Task: estimate the LAK result for the Cd$_{\mathrm{Cu}}$ defect in wurtzite CuI (site fraction 1/18).
Answer: maximum spin magnetic moment on a single atom 0.283 μ_B

Q: What does optB88-vdW give for WTi3Se5Te2S (P3m1) (remark: doubtful: it includes the strain energy of another functional's geometry)?
A: The energy relative to the composition-weighted average of WTi$_3$Se$_5$Te$_3$ and WTi$_3$Se$_5$S$_3$ in their P3m1 forms is 16.98 meV/atom.

Task: estimate the PBEsol result for ZrSiN$_2$F$_2$ (Fdd2).
Answer: mean atomic volume 11.9 Å³/atom

Task: estimate the PBE result for a (001)-cut slab of Fe$_3$Ni$_2$ intermetallic (~13 Å slab cut parallel to {100} of the tetragonal parent structure, with Pt occupying the outermost Ni sites).
Answer: electronic density of states near the Fermi level (within about 0.2 eV) 0.845 states/eV per atom, spin polarization near the Fermi level -36.78 % and maximum spin magnetic moment on a single atom 2.732 μ_B

Task: estimate the PBE result for B2 ZrRu (Pm-3m).
Answer: mean atomic volume 17.5 Å³/atom
In experiments on ZrRu (Pm-3m), the volume is 17.16 Å³/atom (diffraction).

Task: estimate the PET-OMAD-S (machine-learned potential) result for ScZrGa$_2$ intermetallic (Pmmm).
Answer: mean atomic volume 18.0 Å³/atom

Task: estimate the SevenNet-l3i5 (machine-learned potential) result for the (1 1 1) ordered Ca$_{0.25}$Sr$_{0.75}$ surface (Pm-3m) (10.2 Å slab).
Answer: surface energy γ 0.11 J/m²

Task: estimate the PBE result for a (100) film of IrSi (about 8 Å thick, with Al for the outermost Si).
Answer: WF 4.49 eV

Task: estimate the PBE result for the neutral V$_{\mathrm{Sb}}$ defect (next to 1 Al and 3 Ga) in GaAl$_3$AsSb$_3$ (R3m) (vs. pure elements, 32 atoms/cell).
Answer: E$_{form}$ 2.64 eV

Q: What does r²SCAN+D3(BJ) give for Tl$_3$AlGa$_2$Se$_5$Te (Cm)?
A: The formation energy per atom is -0.48 eV per atom.

Task: estimate the HSE06 result for wurtzite InN.
Answer: calculated minimum vertical band gap 0.601 eV
In experiments on InN (P63mc), the band gap is 0.7 eV (approximate).

Task: estimate the PET-MAD-S 1.6 (machine-learned potential) result for hafnium titanium nitride (Hf$_5$TiN$_6$) (P4/mmm).
Answer: G$_{Hill}$ 131.9 GPa, E$_{VRH}$ 332.2 GPa, C$_{11}$ 403.7 GPa, C$_{12}$ 210.5 GPa, C$_{13}$ 90.49 GPa and C$_{33}$ 482.0 GPa

Q: What does HSE06@PBE give for the (0 1 0) Si$_2$N$_2$O surface (Cmc2$_1$) (11.0 Å slab)?
A: The E$_{vac}$ − E$_{VBM}$ is 7.54 eV.

Q: What does PBE give for the neutral V$_{\mathrm{P}}$ defect in filled skutterudite LaFe$_4$P$_{12}$ (vs. pure elements, 34 atoms/cell) (remark: doubtful: it includes the strain energy of another functional's geometry)?
A: The E$_{form}$ is 2.94 eV.

Q: What does PBEsol give for the (11-20) ordered AlP$_{0.4}$As$_{0.6}$ surface (R3m) (5.9 Å slab)?
A: The electron affinity (EA) is 5.19 eV.

Q: What does r²SCAN+rVV10 give for Sb$_2$STe$_2$ (R3m)?
A: The effective mass of electrons is 0.11 m_e.

Task: estimate the HSE06@PBE result for the neutral V$_{\mathrm{Se}}$ defect (next to 3 W) in WMoS$_2$Se$_2$ (P3m1) (24 atoms/cell).
Answer: calculated widest gap in the density of states around E$_F$ 0.939 eV and calculated HOMO-LUMO gap 0.939 eV
As measured, WMoS2Se2 (alloy, P63/mmc) has an optical gap of 1.74 eV (nanostructure, UV-Vis absorbance).

Task: estimate the r2SCAN result for the (0 1 0) ordered Sc$_{0.75}$Al$_{0.25}$N surface (C2/m) (7.8 Å slab).
Answer: electron affinity (EA) 2.62 eV

Q: What does PBE give for the (0 1 0) ordered Sc$_{0.5}$In$_{0.5}$N surface (C2/m) (6.5 Å slab)?
A: The electron affinity (EA) is 4.04 eV.

Q: What does PET-OMat-S (machine-learned potential) give for the neutral V$_{\mathrm{Si}}$ defect (site 1 of 5) in Sn$_3$Ge$_4$Si$_5$ (P3m1) (vs. pure elements, 36 atoms/cell)?
A: The E$_{form}$ is 2.71 eV.

Task: estimate the LDA result for a neutral Al vacancy (site 1 of 2) in ScAl2InO6 (R3) (40-atom cell, from the pure elements) (remark: doubtful: it includes the strain energy of another functional's geometry).
Answer: E$_{form}$ 12.81 eV

Task: estimate the PBE+D3(BJ)-ATM result for diamond (C).
Answer: calculated band-gap energy 4.16 eV
When C (Fd-3m) is measured, the band gap is 5.6 eV (diamond, 300 K).

Task: estimate the PBE result for the (10-10) surface of wurtzite GaP (P63mc) (10.1 Å film).
Answer: average distance from each atom to its closest neighbor 2.338 angstrom, film thickness (nucleus to nucleus) 8.283 angstrom and smallest interatomic separation 2.272 angstrom

Task: estimate the LDA result for a neutral Te vacancy (site 4 of 4) in W3MoSe4Te4 (P3m1) (36-atom cell).
Answer: calculated HOMO-LUMO gap 0.000 eV